HSEsol gives Hf2C (space group P-3m1) an average volume per atom of 16.2 Å3/atom.

DFT-PBEsol predicts that Ni11Hf9 (space group I4/m) (at 2 GPa) has an average volume per atom of 14.9 Å3/atom.

DFT-PBEsol predicts that W4C3 (space group R-3m) has an average volume per atom of 11.2 Å3/atom.

DFT-PBEsol predicts that La2CoNiCu2Si4 (space group P4mm) (+1.5% biaxial strain in the (110) plane) has an average volume per atom of 16.3 Å3/atom.

DFT-PBEsol predicts that V2BiF9 (space group P321) has an average volume per atom of 14.6 Å3/atom.

vdW-DF-cx predicts that ZrTi2S (space group Cmcm) has an average volume per atom of 16.1 Å3/atom.

GFN1-xTB (tight binding) gives Al4NAs3 (space group Amm2) (remark: doubtful: it relaxed to a cell whose proportions differ from the given one's by over 8%) an average volume per atom of 18.3 Å3/atom.

HSEsol gives rock-salt germanium telluride (at 2 GPa) (remark: doubtful: the result may have an error that comes from the set-up or the analysis) an average volume per atom of 25.3 Å3/atom. Experimentally, GeTe (Fm-3m) at ambient pressure has a volume of 26.81 Å³/atom (diffraction).

DFT-PBEsol gives AgCuLa2Ba2O8 (space group Amm2) an average volume per atom of 14.4 Å3/atom.

PET-OMat-S (machine-learned potential) predicts that ZnCu2GeS3Te (space group Cm) has an average volume per atom of 21.0 Å3/atom.

DFT (r2SCAN) predicts that CsNa2SbSe4 (space group I-42m) has an average volume per atom of 33.9 Å3/atom.

DFT (r2SCAN) predicts that Zn3CdMg3O7 (space group R3m) (-1.2% biaxial strain in the (0001) plane) has an average volume per atom of 12.2 Å3/atom.

hybrid DFT (HSE06) predicts that fergusonite lutetium tantalate (space group C2/c) has an average volume per atom of 12.0 Å3/atom. Experiment gives LuTaO4 (P2/c) a volume of 11.92 Å³/atom (diffraction).

HSE06+D3 gives CH6F6N3P (space group R-3m) an average volume per atom of 9.3 Å3/atom. In experiments on it, the volume is 9.95 Å³/atom (diffraction).

HSE06+D3 predicts that C6H10S2 (space group P21/c) (-1.5% biaxial strain in the (001) plane) has an average volume per atom of 10.6 Å3/atom.

PET-MAD-S 1.6 (machine-learned potential) gives CdZnSSe (space group R3m) an average volume per atom of 24.0 Å3/atom.

DFT (LDA) gives IrLaSiP (space group P4/nmm) an average volume per atom of 19.1 Å3/atom.

r2SCAN+D3(BJ)-ATM+SOC gives C5H3IN2O2 (space group P1) (at 4 GPa) an average volume per atom of 10.7 Å3/atom.

DFT (r2SCAN) predicts that SnAgCa4N2 (space group Amm2) has an average volume per atom of 21.4 Å3/atom.

MACE-MPA-0 (machine-learned potential) predicts that Cu2GeO3 (space group Imm2) has an average volume per atom of 12.5 Å3/atom.

DFT (LDA) gives CoMnB2 (space group Pmc2_1) (at 2 GPa) (remark: doubtful) an average volume per atom of 7.5 Å3/atom.

SOGGA gives Sc2S2Te (space group P-3m1) an average volume per atom of 21.9 Å3/atom.

DFT-PBEsol gives Ni8Pt (space group I4/mmm) (spins ferromagnetic) an average volume per atom of 11.0 Å3/atom.

DFT (r2SCAN) predicts that SiTe2 (space group Pa-3) (+0.8% uniaxial strain along [111]) has an average volume per atom of 26.2 Å3/atom.